Computed values

We ran DFT-PBE on LaVBN (P4/nmm, #129) and found that its volume is 14.3 Å³ per atom.
When beta-CoAl is calculated with vdW-DF, the volume is 12.1 Å³ per atom.
When TiAgGa2 (P3m1, #156) is calculated with optB88-vdW, the volume is 17.5 Å³ per atom.
When CaIrSi3 (I4mm, #107) is calculated with DFT-PBEsol, the volume is 17.1 Å³ per atom.
When Sn (I41/amd) is measured, the volume is 27.05 Å³/atom (diffraction). We ran DFT-PBEsol on Sn (Fm-3m) and found that its volume is 26.6 Å³ per atom.
As measured, unstrained AuGa2 (Fm-3m) has a volume of 18.57 Å³/atom (diffraction). When fluorite-type AuGa2 (+1.5% uniaxial strain along [001]) is calculated with PBE+D4, the volume is 19.0 Å³ per atom.
When NaMgGe (P4/nmm, #129) is calculated with DFT-PBEsol, the volume is 23.3 Å³ per atom.
We ran DFT-r2SCAN on AlWMoNi (F-43m) and found that its volume is 14.2 Å³ per atom.
When Sc2GaN3 (Immm, #71) is calculated with DFT-r2SCAN, the volume is 10.9 Å³ per atom.
As measured, SnTe (Fm-3m) has a volume of 31.11 Å³/atom (diffraction). We ran DFT (LDA) on rock-salt SnTe and found that its volume is 30.4 Å³ per atom.
When Ir3Pt (P-6m2) is calculated with DFT-r2SCAN, the volume is 14.5 Å³ per atom.
When MoZrTiN3 (I4mm, #107) is calculated with PET-OMAD-S (machine-learned potential), the volume is 10.4 Å³ per atom.